Simulation summary

We ran HSE on BaB2GeO6 [R-3, rhombohedral] ([0001] axis strained uniaxially by +1.5%) and found that its calculated direct gap Eg,dir is 6.503 eV.
We ran HSE on CsLuO2 [P6_3/mmc, hexagonal] and found that its calculated direct gap Eg,dir is 4.410 eV.
When K2MgC2O6 [R-3m] is calculated with AM05, the calculated direct gap Eg,dir is 4.084 eV.
When TaGaSeCl4 [C2, monoclinic] is calculated with DD-PBE0, the calculated direct gap Eg,dir is 3.150 eV.
We ran HSE on GaAlSb2 [R3m] (at 1 GPa) and found that its calculated direct gap Eg,dir is 1.063 eV.
We ran HSE12s on GeC (germanium carbide) [R-3m, rhombohedral] ((0001) plane strained biaxially by -1.5%, remaining dimensions unchanged) and found that its calculated direct gap Eg,dir is 3.009 eV.
When In0.25Ga0.75As (alloy, F-43m) is measured, the band gap is 1.18 eV (film, strained on GaAs, optical measurement). We ran r2SCANh on InGa3As4 [Pmm2] and found that its calculated direct gap Eg,dir is 1.097 eV.
We ran HSE on B2PSb [R3m, rhombohedral] and found that its calculated direct gap Eg,dir is 2.242 eV.
In experiments on unstrained BAs (F-43m), the smallest direct gap is 4.12 eV (298 K, ellipsometry). When w-boron arsenide ([0001] axis strained uniaxially by -1.5%) is calculated with mTASK, the calculated direct gap Eg,dir is 2.553 eV.
When Ba4Hf3PbO12 [P4/mmm, tetragonal] is calculated with GGA-PBEsol, the calculated direct gap Eg,dir is 1.457 eV.
When ordered Ga0.4Al0.6P0.8As0.2 [Imm2, orthorhombic] (+2.4% (010) biaxial strain) is calculated with r2SCAN+D4, the calculated direct gap Eg,dir is 1.696 eV.
We ran r²SCAN on wolframite-type ScTaO4 [P2/c] (+1.5% biaxial strain in the (010) plane, other dimensions held) and found that its calculated direct gap Eg,dir is 4.468 eV.
When RbSnP [R3m, rhombohedral] is calculated with HSE, the calculated direct gap Eg,dir is 1.256 eV and the hole effective mass (harmonic mean over directions) is 0.385 m_0.
We ran DFT-LDA on VNO [P2_1/c, monoclinic] and found that its calculated direct gap Eg,dir is 0.634 eV.
When KRbLaBiSe4 [P2/m, monoclinic] is calculated with r2SCAN+SOC, the calculated direct gap Eg,dir is 1.715 eV.
Experimentally, SiP (Cmc21) at ambient pressure has a band gap of 1.71 eV. We ran HSE06+D3(BJ) on SiP [R3m] (at 2 GPa) and found that its calculated direct gap Eg,dir is 2.602 eV.
We ran DD-RSH-CAM on Hf2GeN4 [I-42d, tetragonal] ([001] axis strained uniaxially by -2.4%) and found that its calculated direct gap Eg,dir is 3.049 eV.
We ran HSE on InGa2N3 [P3m1] and found that its calculated direct gap Eg,dir is 1.668 eV.
When ZnInAlS4 [I-4, tetragonal] (in the ZnGaAlS4 lattice) is calculated with HISS, the calculated direct gap Eg,dir is 4.043 eV.
When ZrCl4 (zirconium tetrachloride) [I-42m, tetragonal] (at 8 GPa) is calculated with HISS, the calculated direct gap Eg,dir is 5.756 eV.
We ran r²SCAN on BeHgMgSe3 [Imm2, orthorhombic] and found that its calculated direct gap Eg,dir is 1.457 eV.
We ran DD-RSH-CAM on RbAg3Te2 [P-3m1, trigonal] and found that its calculated direct gap Eg,dir is 3.442 eV.
We ran r²SCAN on BaCdTiSe4 [P4/nbm, tetragonal] and found that its calculated direct gap Eg,dir is 2.183 eV.
We ran GGA-PBEsol on KCl3 (potassium trichloride) [R-3m, rhombohedral] and found that its calculated direct gap Eg,dir is 2.890 eV.
Measurements on ZrO2 (tetragonal, P42/nmc) find a smallest direct gap of 5.87 eV (film, nanostructure, 5 nm layers in Al2O3 nanolaminate, Al2O3 absorption subtracted, optical transmission and reflection). When tetragonal zirconia (+3% [100] uniaxial strain, lateral dimensions fixed) is calculated with HSE12, the calculated direct gap Eg,dir is 6.098 eV.
When ordered Cd0.4Hg0.4Zn0.2Se [R3m, rhombohedral] ((10-10) plane strained biaxially by +2.4%, remaining dimensions unchanged) is calculated with HSE, the calculated direct gap Eg,dir is 0.459 eV, the E_strain is 11.49 meV atom⁻¹ and the average in-plane stress (tensile positive) is 2.614 GPa.
When Ag3SbSe3 [R3c, rhombohedral] (in the Ag3SbS3 lattice) is calculated with HISS+SOC, the calculated direct gap Eg,dir is 1.719 eV.
When Li2BaTiO4 [I-42m, tetragonal] (+1.5% [001] uniaxial strain, lateral dimensions fixed) is calculated with r²SCAN, the calculated direct gap Eg,dir is 5.197 eV.
We ran HSE on PbYAgS2Se [Cmcm, orthorhombic] (in the BaYAgS2Se lattice) and found that its calculated direct gap Eg,dir is 2.172 eV.
We ran HSEsol+SOC on PtF4 (platinum tetrafluoride) [Fdd2, orthorhombic] and found that its calculated direct gap Eg,dir is 3.250 eV.
We ran HSE06@PBE on RuAl2 [Fddd] (at 4 GPa) and found that its calculated direct gap Eg,dir is 1.780 eV.
We ran HSE on Ga5PAs3Sb [Imm2] and found that its calculated direct gap Eg,dir is 1.053 eV.